formula  space group  method  average volume per atom [Å3/atom]  experimental value
TlLaO2  R-3m  r2SCAN  19.3  -
sodium metaborate (NaBO2)  P2_1/c  r2SCAN  12.8  NaBO2 (R-3c): volume 11.08 Å³/atom (diffraction)